compound; symmetry; case; theory; remark; result; measured
Ti2FeH2; I4/mmm, no. 139; -; DFT-r2SCAN; -; enthalpy of formation -0.36 eV atom⁻¹; -
RbMg4P2Bi; R-3m, no. 166; -; PET-MAD-S 1.6 (machine-learned potential); -; lowest zone-center optical phonon frequency (negative if imaginary) 54.28 cm⁻¹; -
Ag2InSn; Amm2; -; DFT-PBEsol; -; lowest zone-center optical phonon frequency (negative if imaginary) 57.12 cm⁻¹; -
Hf2SiP3; P-4m2, no. 115; -; DFT-r2SCAN; -; product of resistivity and electron mean free path along the c direction 78.66 10⁻¹⁶ Ω m²; -
KLa2RuO6; C2/m, no. 12; -; LAK; not the ground state; largest atomic spin magnetic moment 2.219 μB; -
HfSnSe3S; Cm; -; r2SCAN+D3(BJ); -; cell volume per atom 25.3 Å³ per atom; -
SnGe8Si3; P3m1, no. 156; -; optB88-vdW; -; lowest zone-center optical phonon frequency (negative if imaginary) 38.72 cm⁻¹; -
Pb2Sn2Se2TeS; Cm, no. 8; uniaxial strain ε = -1.6% along [010]; LMBJ; doubtful: the cells may differ in a second way, such as a distortion that only some of them made, so their differences needn't come from the stated change; calculated minimum direct energy gap 0.627 eV; -
Cu2ZnSnSe3S; Cm, no. 8; -; DFT-HSE06; -; cell volume per atom 22.6 Å³ per atom; -
Y2CuPt; Fm-3m, no. 225; -; DFT-r2SCAN; -; electron-phonon resistivity at 300 K 19.5 μΩ-cm; -
beta-diniobium nitride; -; -; DFT-PBEsol; -; enthalpy of formation -1.07 eV atom⁻¹; formation enthalpy = -255.6 kJ/mol (298.15 K, combustion bomb calorimetry)
Ba2SiS4 (barium thiosilicate); Ama2, no. 40; -; DFT-PBEsol; -; bulk modulus B 34 GPa; -
Zr3NiO; Cmcm, no. 63; (001) biaxial strain, ε = +2%; vdW-DF2; -; "D(E) averaged from about 0.2 eV below to about 0.2 eV above E_F 0.845 states/eV per atom; strain energy per atom 10.32 meV/atom; mean in-plane stress σ_∥ (positive = tensile) 4.696 GPa"; -
NbCu2; I4/mmm, no. 139; -; SevenNet-0 (machine-learned potential); without LO-TO splitting; ω_max(Γ) 184 cm⁻¹; -
Nb2Ru; I4/mmm; -; DFT-PBEsol; -; "D(E) averaged from about 0.2 eV below to about 0.2 eV above E_F 0.911 states/eV per atom; Fermi velocity averaged over the Fermi surface 4.034 10⁵ m/s; polycrystalline shear modulus in the Voigt-Reuss-Hill approximation 64.27 GPa; E_VRH 176.6 GPa; elastic stiffness c11 303.9 GPa; elastic stiffness c12 244.5 GPa"; -
SrCaIr4Ge4; Cmmm, no. 65; -; DFT-r2SCAN; -; "D(E) averaged from about 0.4 eV below to about 0.4 eV above E_F 0.269 states/eV per atom; Γ-point frequency of the computational cell's topmost phonon branch 261.0 cm⁻¹; ΔH_mix relative to SrIr2Ge2 (I4/mmm) and CaIr2Ge2 (I4/mmm) 4.247 meV/atom"; -
B7N2P4As; R3m, no. 160; -; OFR2; -; calculated E_g 0.48 eV; -
SrAg2Sn2; I4/mmm; -; TM; -; D(E) averaged from about 0.2 eV below to about 0.2 eV above E_F 0.340 states/eV per atom; -
AgGe2SiP4; Fmm2, no. 42; -; SevenNet-0 (machine-learned potential); "doubtful: it relaxed to a cell whose proportions differ from the given one's by over 8%; without LO-TO splitting"; ω_max(Γ) 388 cm⁻¹; -
Sr3Sc2O6; I4/mmm, no. 139; (001) biaxial strain, ε = +1.2%; DFT-r2SCAN; -; "lowest zone-center optical phonon frequency (negative if imaginary) 61.61 cm⁻¹; ε_∞ (isotropic average) 3.723; long-wavelength refractive index n_∞ averaged over polarisation directions 1.930; optical birefringence (extraordinary minus ordinary) -0.006"; -
LiCu3; Pm-3m, no. 221; +2.4% shear deformation between [110] and [001]; vdW-DF2; -; calculated E_g 0.00 eV; -
Ga2AlNP2; Imm2, no. 44; -; AK13; -; m_e* 0.20 m_e; -
SiN2; Pa-3; +2% uniaxial strain along [111]; N12; -; "lowest zone-center optical phonon frequency (negative if imaginary) 411.2 cm⁻¹; ε_∞ (isotropic average) 5.457; long-wavelength refractive index n_∞ averaged over polarisation directions 2.336; optical birefringence (extraordinary minus ordinary) 0.030"; -
Sn2Si3; C2/m, no. 12; -; DFT-HSE06; doubtful: it includes the strain energy of another functional's geometry; enthalpy of formation 0.12 eV atom⁻¹; -
Ba2SrMn2O8; R-3m, no. 166; -; TASK; -; net spin moment 0.31 μ_B/atom; -
Ca2PdAu; Fm-3m; -; DFT-HSE06; -; cell volume per atom 23.4 Å³ per atom; -
NaTl3Br4; Cmmm, no. 65; -; DFT-HSE06; -; calculated E_g 2.74 eV; -
YLuSbTe; C2/m, no. 12; -; HISS; -; "D(E) averaged from about 0.4 eV below to about 0.4 eV above E_F 0.337 states/eV per atom; ΔH_mix relative to Y2SbTe (R-3m) and Lu2SbTe (R-3m) -0.665 meV/atom"; -
α-tungsten carbide; -; (11-20) biaxial strain, ε = -3%; DFT-HSE06; -; "D(E) averaged from about 0.2 eV below to about 0.2 eV above E_F 0.099 states/eV per atom; strain energy per atom 61.09 meV/atom; mean in-plane stress σ_∥ (positive = tensile) -31.26 GPa"; -
CsLaS2; P6_3/mmc, no. 194; -; SevenNet-l3i5 (machine-learned potential); without LO-TO splitting; ω_max(Γ) 229 cm⁻¹; -
Rh2Ni2AsP; P4mm, no. 99; -; DFT-PBEsol; -; enthalpy of formation -0.59 eV atom⁻¹; -
CN; Pnnm, no. 58; (010) biaxial strain, ε = -1.5%; DFT-HSE06; without LO-TO splitting; ω_max(Γ) 1450 cm⁻¹; unstrained CN (Pbca): highest zone-centre phonon = 2340 cm⁻¹ (20 K, Raman spectroscopy)